Calculated properties

Experimentally, unstrained Pb3O4 (P42/mbc) has a volume of 18.20 Å³/atom (293 K, diffraction). Calculations on Pb3O4 (space group Pbam) (biaxial ε_∥ = +0.75%, (100) plane) with LDA yield a volume of 16.0 Å³ per atom.

Calculations on SnBaAs (space group P2_1/m) with r2SCAN (remark: doubtful) yield a DOS within ~0.2 eV of E_F of 0.446 states/eV per atom.

Calculations on PtHfS4 (space group P-3m1) with r²SCAN+D3(BJ) yield a volume of 20.6 Å³ per atom.

Calculations on Cd3MgS4 (space group P3m1) with PET-OMat-S (machine-learned potential) yield a volume of 25.4 Å³ per atom.

With PET-OMat-S (machine-learned potential), we obtain for Tl3PS3 (space group R3m) a lowest optical-branch frequency at the BZ center (negative for an imaginary mode) of 25.84 cm-1.

Calculations on Al2BaSiSe6 (space group P1) (biaxial ε_∥ = +1.2%, (010) plane) with r2SCAN yield a calculated energy band gap of 2.92 eV.

With TPSS, we obtain for MoTaV2Si4 (space group Pmm2) a DOS within ~0.2 eV of E_F of 0.603 states/eV per atom.

With r²SCAN+D3(BJ)-ATM, we obtain for TiZrSn2P2 (space group P4mm) a calculated energy band gap of 0.00 eV.

With EAM (force field), we obtain for Pt2Cu3Al3 (space group P-62m) a lowest optical-branch frequency at the BZ center (negative for an imaginary mode) of -37.63 cm-1.

Calculations on VTi3Zr2O2 (space group Imm2) with r2SCAN yield a DOS within ~0.2 eV of E_F of 0.601 states/eV per atom.

Calculations on Ge4S2SeTe (space group Cm) with r2SCAN (remark: doubtful: it relaxed to a cell whose proportions differ from the given one's by over 8%) yield a bulk modulus B_0 of 30 GPa.

Calculations on Zn2SrBaSi2 (space group P-3m1) with HSE12 (remark: doubtful: the k-mesh, or the interpolation on it, may be too coarse) yield a DOS within ~0.2 eV of E_F of 0.098 states/eV per atom.

Calculations on Al3PSb2 (space group P3m1) with AM05 yield an enthalpy of formation of -0.15 eV atom⁻¹.

With SOGGA, we obtain for AsTeF (space group P6_3mc) a mean electronic dielectric constant ε_∞ of 11.11 and a static refractive index n(0) averaged over directions of 3.333.

Calculations on CrBaF6 (space group R-3m) (pressurized to 8 GPa) with PBEsol yield a net spin moment of 0.25 μB/atom.

With r2SCAN, we obtain for HgCa3F8 (space group Pm-3m) a calculated energy band gap of 3.85 eV.